Formula, Space group, Theory, Remark, Formation energy [eV/atom], lab value
Nb2C, Pnma, r²SCAN+D4, -, -0.60, Nb2C (phase not stated): formation enthalpy -45.4 kcal/mol (298 K)
I5Nb, "P-1, #2", PBE0, -, -0.53, I5Nb (phase not stated): formation enthalpy -0.468 eV/atom (298 K)
B2 GaRu, -, vdW-DF3-opt2, -, -0.24, "formation enthalpy -70.8 kJ/mol (give or take 0.024, by direct synthesis calorimetry)"
CsCu2I3, "Cmcm, #63", DFT (r2SCAN), -, -0.73, -
Hg2Pt, "P4/mmm, #123", hybrid DFT (HSE06), -, -0.20, formation enthalpy -5.5 kcal/mol
L12 TaRh3, Pm-3m, revPBE+D3, -, -0.63, -
Ga3Ge2Nd3O10S3, "P-62c, #190", optB88-vdW, -, -2.30, -
Ba3Bi2TeO9, P-3c1, DFT (r2SCAN), -, -2.11, -
alpha-Bi2Mo3O12, -, "r²SCAN+rVV10, corrected for spin-orbit coupling", -, -1.88, -
H3PO4, P21/c, rVV10, -, -1.55, "formation enthalpy -1284.4 kJ/mol, or -1.664 eV/atom (298 K)"
Cl3Y, "C2/m, #12", BLYP, it relaxed far from the starting structure, -2.45, formation enthalpy -996 kJ/mol
Na2ZnGe2Se6, I4/mcm, SCAN, -, -0.70, -
monoclinic GaTe, -, r²SCAN+D4, -, -0.42, "formation enthalpy -78 kJ/mol, or -0.40421 eV/atom (298 K, calorimetry)"
InNaO2, "R-3m, #166", PBE0, -, -1.70, -
delta-NTa, -, r²SCAN-L, -, -0.88, "NTa (phase not stated): formation enthalpy -251 kJ/mol, or -1.301 eV/atom (single crystal, 298 K)"
Pd3P2S8, P-3m1, B3LYP, -, -0.43, -
rutile-type CoF2, -, r²SCANh, -, -2.51, "formation enthalpy -692 kJ/mol (single crystal, 298 K)"
Tl2O3, Ia-3, HSE06+D3, -, -0.66, formation enthalpy -98 kcal/mol (298 K)
YB4, P4/mbm, optB86b-vdW, -, -0.63, "formation enthalpy -261.7 kJ/mol, or -0.5425 eV/atom (UB4 type, 298 K, reaction calorimetry with Pt)"
rock-salt LaP, "Fm-3m, #225", B3LYP, -, -1.87, formation enthalpy -72.2 kcal/mol (NaCl type)
rhombohedral I3Sb, -, "r²SCAN+rVV10, corrected for spin-orbit coupling", -, -0.35, "formation enthalpy -100.4 kJ/mol, or -0.2601 eV/atom (hexagonal, 298 K)"
inverse spinel Fe2NiO4, "Imma, #74", r²SCAN+D4, -, -1.63, "Fe2NiO4 (alloy, Fd-3m): formation enthalpy -1071 kJ/mol (298.15 K, assessed experimental thermochemistry)"
AlB2-type YB2, P6/mmm, "PET-MAD (a learned potential that was trained on r²SCAN), at its own relaxed structure and not DFT's", -, -0.65, -
antifluorite K2Se, "Fm-3m, #225", revTPSS, -, -1.16, formation enthalpy -372.6 kJ/mol